DFT results

Formula  Space group  System  Functional  Result  expt.
MoNi3Ge2Si2  Pm  -  DFT-PBEsol  density ρ 7.412 g/cm3; average nearest-neighbour interatomic distance 2.353 Å; length of lattice vector a 5.584 Å; cell parameter along the b axis 3.110 Å; c-axis lattice parameter 6.108 Å; β angle of the conventional unit cell 90.84 °  -
ZnSiO3  Imm2  biaxially strained by +2.4% in the (100) plane  rigid-ion Morse (force field)  atomic volume 9.4 A^3/atom  unstrained ZnSiO3 (C2/c): volume = 11.05 Å³/atom (diffraction)
CaHgCl4  -  sheet  HSE06@PBE  calculated E_gap 3.88 eV  -
ZrPtSi2  Pmn21  biaxially strained by +2.4% in the (001) plane  DFT-PBEsol  longest Si–neighbour distance in the first coordination sphere 2.938 Å; ε_zz (z normal to the (001) plane) -2.011 %  -